Simulation summary

We ran MS-PBEl on ScTa2Sn4 in I4/mmm and found that its theoretical band-gap energy is 0.00 eV.
We ran SevenNet-0 (machine-learned potential) on La2OSeF2 in R-3m and found that its minimum optical phonon frequency ω_min at the Γ point (imaginary modes negative) is 43.35 1/cm.
When Zr2Ti2BiSb in I4mm is calculated with HSE, the mean atomic volume is 20.9 Å3/atom.
When Na2MnI6 in Fm-3m is calculated with r²SCAN, the heat of formation is -0.92 eV atom⁻¹.
We ran r²SCAN on GaAlSTeSe in P1 (P1-ordered, unlike-pair fraction 43%) and found that its total energy minus that of the P1 configuration in which 71% of pairs are unlike is 5.243 meV/atom.
We ran r²SCAN on NbRu2Zn in Fm-3m and found that its heat of formation is -0.33 eV atom⁻¹.
We ran GGA-PBEsol on In2AlP2As in Cm and found that its transverse sound velocity v_t of the polycrystalline aggregate is 2.767 km/s and its elastic-constant Debye temperature T_D is 316.8 K.
We ran r2SCAN+rVV10 on PbSnTe2 in P21/m and found that its d_avg (Te site to first-shell neighbours) is 3.200 Å.
When TaCrNi6 in Pmm2 is calculated with GGA-PBEsol, the cell parameter a is 4.105 Å, the lattice parameter b is 4.999 Å, the c is 4.386 Å, the volumetric mass density is 10.80 g/cm^3 and the avg. NN distance r_NN is 2.438 Å.
We ran GGA-PBEsol on LaNi2In in Amm2 and found that its heat of formation is -0.35 eV atom⁻¹.
When Au2CuIn4 in C2/m (at 1 GPa) is calculated with r²SCAN, the density of states N(E) averaged over approximately E_F ± 0.2 eV is 0.356 states/eV per atom.
When AuCu5 in P-62m is calculated with r²SCAN, the cell parameter a is 4.527 Å, the c is 4.246 Å, the volumetric mass density is 11.34 g/cm^3 and the avg. NN distance r_NN is 2.576 Å.
We ran HSE on Rh5PtNi4 in P3m1 and found that its theoretical band-gap energy is 0.00 eV.
When Rh2CoBi in I4/mmm (all spins aligned parallel) is calculated with HSE12s, the density of states N(E) averaged over approximately E_F ± 0.4 eV is 0.263 states/eV per atom, the DOS spin polarization near E_F is -0.30 % and the maximum local spin moment is 2.511 Bohr magnetons.
We ran GW (G0W0@HSE06) on carbon diselenide (CSe2) in Pbcn and found that its theoretical band-gap energy is 4.85 eV.
We ran HSE12 on IrGe in F-43m and found that its density of states N(E) averaged over approximately E_F ± 0.2 eV is 0.305 states/eV per atom, its ⟨v_F⟩ is 10.09 10⁵ m/s, its arithmetic mean of the Voigt and Reuss shear moduli is 13.28 GPa, its polycrystalline Young's modulus (Hill) is 38.66 GPa, its relative total energy (Pnma phase taken as zero) is 638.0 meV/atom and its Poisson's ratio (Voigt–Reuss–Hill average) is 0.455.
We ran GGA-PBEsol on SrAl2ZrO6 in P4/mmm and found that its theoretical band-gap energy is 1.72 eV.
When C5H5Br5 in P21/c (pressurized to 2 GPa) is calculated with r2SCAN+D3(BJ), the longest center-to-vertex distance in the C coordination polyhedron is 1.090 Å and the ΔV/V_0 is -10.88 %.
Experimentally, PbO2 (β, P42/mnm) at ambient pressure has an optical gap of 1.7 eV. When alpha-lead(IV) oxide in Pbcn (pressurized to 8 GPa) is calculated with GGA-PBEsol (remark: doubtful: the gap is so narrow that the bands may be crossed or inverted), the theoretical band-gap energy is 0.06 eV.
We ran DFT-LDA on carbon dioxide-III in Cmce and found that its direction-averaged hole mass m_h (harmonic mean) is 2.346 m_e.
We ran r²SCAN on Y6Fe4AgAu in I4/mmm (remark: doubtful: it relaxed to a cell whose proportions differ from the given one's by over 8%) and found that its heat of formation is -0.06 eV atom⁻¹.
We ran GGA-PBEsol on V2IrNi2Si4 in P3m1 ([0001] axis strained uniaxially by +1%) and found that its mean atomic volume is 14.1 Å3/atom.
We ran HSE06+D3(BJ) on C4H7BrINS2 in Cc (pressurized to 6 GPa) and found that its theoretical direct band gap is 3.424 eV.
When Ni4AgSe8 in F-43m ([111] axis strained uniaxially by +0.8%) is calculated with r2SCAN+rVV10, the mean atomic volume is 19.9 Å3/atom.
We ran CHGNet 0.3.0 (machine-learned potential) on potassium lutetium sulfide (KLuS2) in P63/mmc and found that its C44 is 16.98 GPa, its Poisson's ratio (Voigt–Reuss–Hill average) is 0.321, its longitudinal wave velocity of the polycrystalline aggregate is 3.652 km/s, its transverse sound velocity v_t of the polycrystalline aggregate is 1.877 km/s and its elastic-constant Debye temperature T_D is 213.4 K.
We ran SevenNet-l3i5 (machine-learned potential) on CsCl-type uranium arsenide and found that its longitudinal wave velocity of the polycrystalline aggregate is 3.387 km/s, its transverse sound velocity v_t of the polycrystalline aggregate is 1.516 km/s and its elastic-constant Debye temperature T_D is 182.6 K.
As measured, CdS (phase not stated) has a hole mass of 0.8 m_e (weighted average). We ran mTASK on zinc-blende CdS in F-43m and found that its direction-averaged hole mass m_h (harmonic mean) is 0.443 m_e.
We ran optB86b-vdW on MnGaSn in I4/mmm (no spin) (remark: doubtful: it includes the strain energy of another functional's geometry) and found that its E − E_FM (FM-initialized reference) is 232.6 meV per Mn atom.
When ScVO4 (I41/amd) is measured, the optical gap is 3.49 eV (77 K, lowest band of the luminescence excitation spectrum). We ran DD-r2SCANH on scheelite-type scandium vanadate in I41/a and found that its theoretical band-gap energy is 4.35 eV.
We ran HSE on AgGa2PSe2 in I-4m2 and found that its theoretical band-gap energy is 1.31 eV.
We ran GGA-PBEsol on Co4In3Ni3 in P3m1 and found that its theoretical band-gap energy is 0.00 eV.
When σ-Ta2Al in P42/mnm is calculated with GGA-PBEsol, the density of states N(E) averaged over approximately E_F ± 0.4 eV is 0.628 states/eV per atom.